Q: What does MACE-MPA-0 (machine-learned potential) give for yttrium indium nitride (YIn3N4) (space group #166) (remark: without LO-TO splitting)?
A: The maximum zone-center phonon frequency (no LO-TO splitting) is 495 cm-1.

Task: estimate the MACE-MPA-0 (machine-learned potential) result for HfNbGe2O8 (space group P-4m2) (remark: without LO-TO splitting).
Answer: maximum zone-center phonon frequency (no LO-TO splitting) 703 cm-1

Q: What does PET-OMAD-S (machine-learned potential) give for Au3Cu4 intermetallic (space group #44) (remark: without LO-TO splitting)?
A: The maximum zone-center phonon frequency (no LO-TO splitting) is 216 cm-1.

Q: What does DFT (PBEsol) give for ordered Ge0.5Si0.5O2 (space group #113) (remark: without LO-TO splitting)?
A: The maximum zone-center phonon frequency (no LO-TO splitting) is 873 cm-1.

Q: What does rigid-ion Morse (force field) give for ZrSiO4 (space group Cmmm) (at 12 GPa) (remark: without LO-TO splitting)?
A: The maximum zone-center phonon frequency (no LO-TO splitting) is 1040 cm-1.
Measurements on ZrSiO4 (zircon, tetragonal, I41/amd) at ambient pressure find a highest zone-centre phonon of 1008 cm⁻¹ (Raman spectroscopy).

Task: estimate the DFT (PBEsol) result for NiAs2 (nickel diarsenide) (space group #15) (remark: without LO-TO splitting).
Answer: maximum zone-center phonon frequency (no LO-TO splitting) 323 cm-1

Q: What does MACE-MPA-0 (machine-learned potential) give for Y2SnSiO7 (space group #8) (remark: without LO-TO splitting)?
A: The maximum zone-center phonon frequency (no LO-TO splitting) is 915 cm-1.

Q: What does SevenNet-0 (machine-learned potential) give for BaZrIn3Sn3 intermetallic (space group #99) (remark: doubtful: it relaxed to a cell whose proportions differ from the given one's by over 8%; without LO-TO splitting)?
A: The maximum zone-center phonon frequency (no LO-TO splitting) is 112 cm-1.